Within HSE06, KTl2AsO4 (space group I-42m) is found to have a calculated minimum direct band gap of 1.648 eV.

Mg4SSeTe2 (space group P-42m, tetragonal) ((001) biaxial strain, ε = -0.5%) was studied in PBEsol, where its average volume per atom equals 28.4 Å^3/atom.

Within PBE, TiMn6P4 (space group P-6m2, hexagonal) is found to have an E_f of -0.66 eV per atom.

KLaBiTaO6 (space group P4mm) was studied in r²SCAN+rVV10 (remark: doubtful: it includes the strain energy of another functional's geometry), where its E_f equals -2.71 eV per atom.

Within PET-OMat-S (machine-learned potential), PtInSn (space group P-4m2, tetragonal) is found to have a S-wave velocity of the polycrystalline material of 1.557 km/s and a θ_D from the mean sound velocity of 184.2 K.

Within PBEsol+SOC, TiZrN2 (space group P4/mmm, tetragonal) (under 4 GPa pressure) is found to have a density of electronic states g(E) within roughly 0.2 eV on either side of the Fermi level of 0.411 states/eV per atom and an average v_F of 7.422 10⁵ m/s.

ScBN2 (space group R3m, rhombohedral) was studied in PET-MAD-S 1.6 (machine-learned potential), where its lowest optical-branch frequency at the BZ center (negative for an imaginary mode) equals 46.25 cm^-1.

hcp Fe (space group P63/mmc) (+3% uniaxial strain along [11-20]) was studied in EAM (force field) (remark: doubtful), where its average volume per atom equals 11.5 Å^3/atom. When unstrained Fe (Im-3m) is measured, the volume is 11.64 Å³/atom (10 K, diffraction).

Ge3Si2C (space group I-4m2) was studied in r2SCAN, where its elastic stiffness c44 equals 87.88 GPa, its VRH Poisson's ratio equals 0.206, its Vickers hardness predicted by an empirical model equals 11.20 GPa, its polycrystalline longitudinal sound velocity equals 6.747 km/s, its S-wave velocity of the polycrystalline material equals 4.107 km/s and its θ_D from the mean sound velocity equals 515.3 K.

Al4P2AsSb (space group Pmm2, orthorhombic) (under 3 GPa pressure) was studied in PBE (remark: doubtful), where its mean high-frequency relative permittivity equals 9.478 and its long-wavelength refractive index n_∞ averaged over polarisation directions equals 3.079.

Within PBE, Mn2SeTe (space group R-3m, rhombohedral) is found to have a largest atomic spin magnetic moment of 4.132 Bohr magnetons.

Ca2PbHf3O9 (space group P4/mmm) (on the lattice of Sr2PbHf3O9) was studied in HSE06@PBE, where its calculated minimum direct band gap equals 4.284 eV.

Hg2STe (space group R3m, rhombohedral) (uniaxial strain ε = +0.75% along [11-20]) was studied in LDA, where its lattice parameter a equals 4.323 Å, its unit-cell edge length c equals 21.28 Å, its mass density equals 8.065 g cm⁻³, its average nearest-neighbor distance equals 2.585 Å, its distance from mercury to the closest atom in its first coordination shell equals 2.503 Å and its maximum first-shell Hg–neighbour separation r_max equals 2.776 Å.

Within B3LYP, tetragonal PbTiO3 is found to have a calculated minimum direct band gap of 3.857 eV.

Within r²SCAN+D3(BJ), Zr2Se3Te (space group P-3m1, trigonal) is found to have a mass density of 5.671 g cm⁻³, an average nearest-neighbor distance of 2.742 Å, a lattice parameter a of 3.819 Å, a unit-cell edge length c of 25.35 Å and a mean bond length between the Zr site and its 6 nearest neighbours of 2.743 Å.

CrTiTaN3 (space group P-3m1, trigonal) was studied in PET-OMat-S (machine-learned potential), where its E_f equals -1.06 eV per atom.

Ta3NbC4 (space group C2/m, monoclinic) (uniaxial strain ε = +1% along [001]) was studied in PBE, where its density of electronic states g(E) within roughly 0.2 eV on either side of the Fermi level equals 0.340 states/eV per atom, its strain energy equals 1.616 meV atom⁻¹ and its applied uniaxial stress (σ > 0 for tension) equals 4.678 GPa.

Within PET-OMat-S (machine-learned potential), Ta4NbHfC4 (space group C2/m, monoclinic) is found to have a polycrystalline shear modulus in the Voigt-Reuss-Hill approximation of 131.0 GPa, an E_Hill of 332.2 GPa, a VRH Poisson's ratio of 0.268, a polycrystalline longitudinal sound velocity of 5.607 km/s, a S-wave velocity of the polycrystalline material of 3.157 km/s and a θ_D from the mean sound velocity of 442.7 K.

AlGaSbAs (space group Pmm2, orthorhombic) was studied in MACE-MPA-0 (machine-learned potential) (remark: without LO-TO splitting), where its highest Γ-point phonon frequency equals 307 cm^-1.

K3Mo2Cl9 (space group P63/mmc, hexagonal) ((0001) biaxial strain, ε = +1.2%) was studied in PBE, where its lattice parameter a equals 7.259 Å, its unit-cell edge length c equals 17.55 Å, its mass density equals 2.605 g cm⁻³, its average nearest-neighbor distance equals 2.636 Å, its distance from potassium to the closest atom in its first coordination shell equals 3.317 Å and its maximum first-shell K–neighbour separation r_max equals 4.037 Å.

Na2Mn3VO8 (space group R-3m, rhombohedral) (under 8 GPa pressure) was studied in PBEsol, where its average volume per atom equals 10.1 Å^3/atom.

SnGe3Te4 (space group Pm, monoclinic) ((001) biaxial strain, ε = -2%) was studied in vdW-DF, where its calculated bandgap equals 0.00 eV.

Within PBE, InGaAl2Sb4 (space group Cm, monoclinic) is found to have a mass density of 4.759 g cm⁻³, an average nearest-neighbor distance of 2.711 Å, a lattice parameter a of 14.84 Å, a cell length b of 4.472 Å, a unit-cell edge length c of 7.748 Å and a lattice parameter β (conventional cell) of 100.0 deg.

Within PBE+D3, PbGeCS (space group P3m1, trigonal) ((0001)-plane biaxial strain: -1.5%, cell clamped out of plane) (remark: doubtful) is found to have a density of electronic states g(E) within roughly 0.2 eV on either side of the Fermi level of 0.095 states/eV per atom.

AlLaFe2O6 (space group R3, rhombohedral) was studied in PBE, where its magnetic moment per atom equals 0.00 μB per atom.

Within PET-OMAD-S+D3(BJ) (machine-learned potential), ZrPtS4 (space group P2/m) (-0.75% biaxial strain in the (100) plane) is found to have a strain energy of 0.819 meV atom⁻¹ and an average in-plane stress (tensile positive) of -1.001 GPa.

InAl3N3As (space group P3m1, trigonal) was studied in PBEsol, where its density of electronic states g(E) within roughly 0.2 eV on either side of the Fermi level equals 0.115 states/eV per atom.

Within PBEsol, In6P3As2Sb (space group P-4m2, tetragonal) (under 8 GPa pressure) is found to have a calculated minimum direct band gap of 0.344 eV.

A sheet of BAs was studied in PBEsol, where its average in-plane Young's modulus of the sheet equals 118.7 N/m.

Zn3S2Se (space group P3m1, trigonal) (P3m1-type order, 17% pairs of dissimilar atoms) was studied in r2SCAN, where its E_f equals -0.92 eV per atom.

TlAlPAs (space group P3m1) was studied in PBE+D3, where its compression modulus equals 58 GPa.

Within PBEsol, Au3AsS3 (space group R3c, rhombohedral) is found to have an E_f of -0.06 eV per atom.